| Formula | Symmetry | Case | experiment | Functional | Remark | Result |
|---|---|---|---|---|---|---|
| ZrHfN (100) | Pmn21 | 8.2 Å film | - | DFT (PBE) | - | surface energy σ 2.25 J m-2 |
| titanium dioxide (010) | Pnma | 9.2 Å film | TiO2 (phase not stated): electron affinity 4.1 eV (from conduction band minimum versus vacuum) | hybrid DFT (HSE06) | - | EA 3.73 eV |
| GaInNSb (11-20) | P3m1 | 7.7 Å film | - | DFT (PBEsol) | - | EA 4.37 eV |
| SnGeTe3Se | - | freestanding sheet | - | MACE-MPA-0 (machine-learned potential) | - | formation energy per atom -0.06 eV per atom |
| Mo2W3 (100) | C2/m | 12.8 Å film | - | DFT (LDA) | - | work function 4.63 eV |
| WC-type niobium nitride (11-20) | P-6m2 | 13.2 Å film | - | SevenNet-l3i5 (machine-learned potential) | - | surface energy σ 2.77 J m-2 |
| In3Al5P3As2Sb3 | Pm | - | - | DFT (PBEsol) | - | formation energy per atom -0.22 eV per atom |
| InBi | P4/nmm | - | a = 5, c = 4.77 Å (PH4I type (B10)) | DFT (PBEsol) | - | a 4.884 Å; lattice constant c 4.910 Å; density 9.179 g/cm³; average nearest-neighbour interatomic distance 3.113 Å; minimum interatomic distance 3.113 Å |
| SnSi4C5 | P3m1 | - | - | DFT (PBEsol) | - | calculated largest energy gap near the Fermi level 0.632 eV; calculated energy of the lowest unoccupied state relative to the highest occupied state 0.632 eV |
| beta-gallium nitride (110) | - | 6.4 Å film | GaN (P63mc): ionisation energy 7.5 eV (p-type; sum of electron affinity and band gap) | DFT (PBEsol) | - | ionisation energy 5.85 eV |
| NiPtZr2 (010) | Amm2 | 8.4 Å film | - | DFT (PBEsol) | - | work function 3.71 eV |
| vacancy-ordered double perovskite rubidium hexachloropalladate (111) | Fm-3m | 17.1 Å film | - | vdW-DF | - | ionisation energy 6.53 eV |
| gallium phosphide | P3m1 | Sn-for-Ga substitution, under +0.75% of biaxial strain in the (0001) plane, 1 in 18 | - | PET-OMat-S (machine-learned potential) | - | substitutional energy 1.07 eV |
| TaTiSi4 (110) | F222 | 6.2 Å film | - | DFT (PBEsol) | - | average DOS within approximately ±0.2 eV of the Fermi level 0.659 states/eV per atom |
| magnesium metagermanate | C2/m | - | MgGeO3 (ilmenite, R-3): bulk modulus 187 GPa | MACE-MPA-0+D3(BJ) (machine-learned potential) | - | bulk modulus B 129 GPa |
| quartz (silica) | P3221 | (0001) facet, 5.5 Å film | SiO2 (phase not stated): electron affinity 0.9 eV | revPBE | - | EA 4.45 eV |
| Al2Ga3InP6 | P-4m2 | neutral antisite Al on the P sublattice (site 1 of 3), 24-atom cell, from the pure elements | - | DFT (PBE) | doubtful: it includes the strain energy of another functional's geometry | E_form 3.65 eV |
| AlGa3P2As2 | R3m | - | - | DFT (PBEsol) | - | formation energy per atom -0.38 eV per atom |
| Ta2ScLaO8 | I-4 | - | - | MACE-MPA-0 (machine-learned potential) | - | C11 190.7 GPa; C12 146.2 GPa; C13 79.81 GPa; C33 165.7 GPa; C44 9.47 GPa |
| Zr2LuLaO7 | Imma | - | - | PW91 | doubtful | hole effective mass mh* harmonically averaged over directions 1.341 mₑ |
| zirconium titanate (001) | P2/c | 12.7 Å film | - | DFT (PBEsol) | - | average nearest-neighbour interatomic distance 1.931 Å; film thickness measured between the outermost atomic centers 11.17 Å; minimum interatomic distance 1.793 Å |
| tungsten diphosphide (010) | Cmc21 | 16.7 Å film | - | DFT (PBE) | - | average DOS within approximately ±0.2 eV of the Fermi level 0.315 states/eV per atom |
| thortveitite-type indium germanate (110) | - | 5.3 Å film | - | HSE06@PBE | - | ionisation energy 8.81 eV |
| wurtzite indium nitride | - | - | formation enthalpy -4.6 kcal/mol (wurtzite, 298 K) | PBEsol+D3 | - | formation energy per atom -0.20 eV per atom |
| arsenic selenide | C2/m | freestanding sheet, 2 layers | bulk As2Se3 (phase not stated): smallest direct gap 2.2 eV (single crystal, optical absorption and photoconduction) | hybrid DFT (HSE06) | doubtful: the step to a band edge, which was taken from another method's bands, may not hold here | calculated smallest direct gap 1.288 eV |
| hcp scandium (10-10) | P63/mmc | 14.4 Å film | - | DFT (PBEsol) | doubtful: it includes the strain energy of another functional's geometry | surface energy σ 1.29 J m-2 |
| Ir5Ru3 | Amm2 | neutral missing Ru atom (site 2 of 3), 32-atom cell, Ir-rich | - | optB88-vdW | doubtful: it includes the strain energy of another functional's geometry | E_form 1.51 eV |
| zinc rhodium oxide spinel | - | - | - | DFT (r2SCAN) | doubtful | formation energy per atom -1.18 eV per atom |
| Ti5CN4 | Immm | (010) surface, 4.3 Å film | - | DFT (PBE) | - | average DOS within approximately ±0.2 eV of the Fermi level 0.473 states/eV per atom |
| GeSiCSn | R3m | under -2% of biaxial strain in the (0001) plane (on the ordered crystal's own axes) | - | DFT (PBE) | - | a 3.695 Å; lattice constant c 18.70 Å |
| ZnCdCl4 | C2/m | freestanding sheet, 2 layers | - | PBE+D3(BJ) | - | ionisation energy 7.81 eV |
| gray tin (tin) | - | - | a = 6.46 Å (α) | DFT (PBE) | - | a 6.656 Å |